First-principles data

- LaPtPdIn (#187): DFT-r2SCAN average volume per atom 22 Å³/atom
- In2TeS (R3m): rVV10 average volume per atom 32 Å³/atom
- P (#164): r²SCAN+D3(BJ) (remark: doubtful: it relaxed to a cell whose proportions differ from the given one's by over 8%) average volume per atom 21 Å³/atom [lab value: P (Cmce): volume 19.03 Å³/atom (293 K, diffraction)]
- ordered Zr$_{0.25}$Ti$_{0.75}$Se$_{2}$ (#164): r²SCAN+D3(BJ) average volume per atom 23 Å³/atom
- Y$_{2}$CuAl$_{3}$ (#156): r²SCAN+D3(BJ)-ATM average volume per atom 20 Å³/atom
- Li$_{2}$Cu$_{2}$In$_{8}$As$_{3}$PS$_{8}$ (#6): DFT-PBEsol average volume per atom 23 Å³/atom
- ordered In$_{0.5}$Ga$_{0.5}$S (#140): PET-OMat-S (machine-learned potential) average volume per atom 24 Å³/atom
- TiPdSi (#62): PET-OMAD-S+D3(BJ) (machine-learned potential) average volume per atom 14 Å³/atom
- Pt$_{8}$In (#139): DFT-r2SCAN average volume per atom 16 Å³/atom
- LaCu$_{2}$Si$_{2}$ (#69): DFT-HSE06 average volume per atom 17 Å³/atom
- MnCoPt$_{2}$Ni$_{2}$ (#10): DFT-r2SCAN average volume per atom 13 Å³/atom
- Pt$_{2}$Co$_{5}$Rh$_{3}$Ni$_{6}$ (#5): DFT-PBEsol average volume per atom 12 Å³/atom